Crystal	Symmetry	Case	Theory	Remark	Result	lab value
RuRh2In	Fm-3m	-	DFT-r2SCAN	-	average DOS within approximately ±0.2 eV of the Fermi level 1.068 states/eV per atom; average v_F 2.511 10⁵ m/s; degree of spin polarisation around E_F -67.08 %; largest atomic spin magnetic moment 2.393 μ_B	-
Ag₂HgGeTeSSe₂	P1, #1	-	DFT-HSE06	doubtful: it includes the strain energy of another functional's geometry	energy of mixing ΔE_mix (reference states: Ag₂HgGeS₂Se₂ and Ag₂HgGeTe₂Se₂, both in space group C2) 7.623 meV atom⁻¹	-
AgTlSSe	I212121	-	PET-OMAD-S (machine-learned potential)	-	E_form -0.15 eV atom⁻¹	-
Sc₂SiGeO₇	Cm, #8	-2.25% biaxial strain in the (001) plane	DFT-r2SCAN	-	lowest zone-centre optic mode frequency (negative when imaginary) 123.7 cm-1; average electronic part of the relative permittivity 3.460; orientationally averaged refractive index in the long-wavelength limit 1.860	-
Na₇BiO₆	R3, #146	-	DFT-HSE06	-	theoretical bandgap 2.77 eV	-
W2Ru2CN	Pm	-	DFT-PBEsol	-	lowest zone-centre optic mode frequency (negative when imaginary) 112.4 cm-1; λ 0.449; mean free path of electrons at 300 K 3.710 nm	-
ordered Mg₀.₅Zn₀.₅GeO₃	C2/c, #15	-	DFT-r2SCAN	-	E_form -2.05 eV atom⁻¹	-
BeZnGe2As4	I-4	+1% uniaxial strain along [110]	DFT-r2SCAN	-	theoretical minimum vertical band gap 1.126 eV	-
cubic diamond (C)	-	-1.5% uniaxial strain along [110], other dimensions held	v2-sregTM	-	theoretical bandgap 4.05 eV	unstrained C (diamond, Fd-3m): band gap = 5.47 eV
Pt2Ge	P63/mmc	-	SevenNet-l3i5 (machine-learned potential)	doubtful: it relaxed to a cell whose proportions differ from the given one's by over 8%	volume 15.8 Å³ per atom	-
ordered Ta₀.₅Nb₀.₅AsO₅	Amm2, #38	-	DFT-PBEsol	doubtful	conduction-band effective mass 0.91 m_e	-
Zn2SnSiAs4	I-42m	at 1 GPa	HISS	-	theoretical bandgap 1.14 eV	-